Computed values

| Compound | Symmetry | Case | experimental value | Functional | Remark | V/N [A^3/atom] |
|---|---|---|---|---|---|---|
| Hg3AsI3 | Pm | - | - | GGA-PBEsol | - | 36.5 |
| Rh7Cd | Fm-3m | - | - | WC | - | 14.2 |
| SnGeP2 | I-42d | - | - | SevenNet-l3i5 (machine-learned potential) | doubtful: it relaxed to a cell whose proportions differ from the given one's by over 8% | 24.6 |
| BaY2N2 | I4/mmm | - | - | GGA-PBEsol | - | 21.7 |
| Zr3Ti3CoSeS | P-6 | - | - | r²SCAN | - | 16.7 |
| Ti3Sn | Pmmn | +2% uniaxial deformation along [001] | - | PET-MAD-S 1.6 (machine-learned potential) | - | 18.1 |
| BaSrCo4P8 | P4/mmm | - | - | r²SCAN | - | 16.8 |
| Ba2AuP | R3m | - | - | GGA-PBEsol | - | 34.8 |
| Ir2PtAl3 | Cmmm | - | - | MACE-MPA-0 (machine-learned potential) | - | 14.1 |
| SrLa2SnO6 | R3 | R3 atomic arrangement with 40% mixed pairs | - | r²SCAN | doubtful: a label or description may not fit the structure that was computed | 15.5 |
| Ir3Ni3Cu | Cm | - | - | r²SCAN | - | 12.4 |
| KLuS2 | P63/mmc | - | KLuS2 (R-3m): volume 24.61 Å³/atom (301 K, diffraction) | HSE03 | - | 25.0 |
| ScPt2Si2 | I4/mmm | - | - | MACE-MPA-0 (machine-learned potential) | - | 16.2 |
| Br3F | Cmc21 | - | - | optPBE-vdW | - | 28.8 |
| TiNi6Sb | P4/mmm | - | - | GGA-PBEsol | - | 11.9 |
| C3H5N3O8 | Cmc21 | under biaxial strain of -1% in the (001) plane | unstrained C3H5N3O8 (Cmc21): volume 10.48 Å³/atom (293 K, diffraction) | PET-OMat-S+D3(BJ) (machine-learned potential) | - | 10.4 |
| Ba3Ga3Si2SbO14 | P321 | - | - | HSE | - | 14.2 |
| Hf5Zn3 | P4/mmm | - | - | N12 | - | 18.7 |
| Pb4SSe2Te | Cccm | - | - | r²SCAN | - | 30.2 |
| Fe7Ru | Fm-3m | - | - | HSE | - | 13.1 |
| Li4UO5 | I4/m | +2.25% biaxial strain in the (001) plane | - | HSE | - | 10.3 |
| Zn7Cu | Fmmm | under biaxial strain of -4.5% in the (010) plane | - | r²SCAN | - | 13.1 |
| RuCu2Al4 | Cmmm | - | - | HSEsol | - | 14.1 |
| InPbTeF | P4/nmm | - | - | GGA-PBEsol | - | 24.8 |